Calculated properties

Within TPSSh, GaIn3As3Sb (space group Cm) is found to have a calculated lowest direct band-gap energy E_dir of 0.294 eV. Within HSE06, cadmium mercury zinc oxide (CdHg2Zn2O5) (space group R3m) is found to have a calculated lowest direct band-gap energy E_dir of 0.455 eV and a hole effective mass (harmonic mean over directions) of 0.340 m0. cesium yttrium tin chloride (CsYSnCl6) (space group P312) (-2.25% equibiaxial strain in (0001)) was studied in DD-RSH-CAM, where its calculated lowest direct band-gap energy E_dir equals 6.560 eV. Within rSCAN, the Zr-Ru-Al compound ZrRuAl2 (space group F-43m) is found to have a calculated lowest direct band-gap energy E_dir of 0.440 eV. Within GW (G0W0 from r²SCAN), Ti2Pt2GeSi (space group R3m) (-2.25% uniaxial strain along [0001]) is found to have a calculated lowest direct band-gap energy E_dir of 1.785 eV. GaB2Sb3 (space group P3m1) was studied in HSE06 (remark: doubtful), where its calculated lowest direct band-gap energy E_dir equals 0.485 eV. Within sX-LDA, GaCl2Br (space group C2/m) (at 1.5 GPa) is found to have a calculated lowest direct band-gap energy E_dir of 4.568 eV. Within evGW0@PBEsol, half-Heusler NbIrSn is found to have a calculated lowest direct band-gap energy E_dir of 1.743 eV. K2NaOBr (space group P4/mmm) was studied in DD-RSH-CAM, where its calculated lowest direct band-gap energy E_dir equals 4.255 eV. Within r²SCAN+rVV10, RaSrSTe (space group R3m) (+3% uniaxial strain along [0001]) is found to have a calculated lowest direct band-gap energy E_dir of 2.366 eV. B7NP6 (space group I-4m2) (-2.4% uniaxial strain along [001]) was studied in B3PW91, where its calculated lowest direct band-gap energy E_dir equals 1.713 eV. La2ZnTiO6 (space group R-3) was studied in HSE06, where its calculated lowest direct band-gap energy E_dir equals 4.937 eV. In the lab, La2ZnTiO6 (P21/c) shows a band gap of 3.9 eV (powder, diffuse reflectance). LiF2H (space group P63/mmc) was studied in QSGW, where its calculated lowest direct band-gap energy E_dir equals 14.80 eV. SrLi2SiTe4 (space group I-42m) (+2.4% (001) biaxial strain, out-of-plane dimension fixed) was studied in HSE06, where its calculated lowest direct band-gap energy E_dir equals 1.405 eV, its total energy per atom referenced to zero strain equals 7.058 meV/atom and its direction-averaged in-plane stress σip (positive for tension) equals 1.461 GPa. In6PAs5 (space group C222) was studied in HSE06, where its calculated lowest direct band-gap energy E_dir equals 0.523 eV. mercury beryllium sulfide (HgBe4S5) (space group I-4m2) was studied in r²SCAN+D4, where its calculated lowest direct band-gap energy E_dir equals 2.460 eV.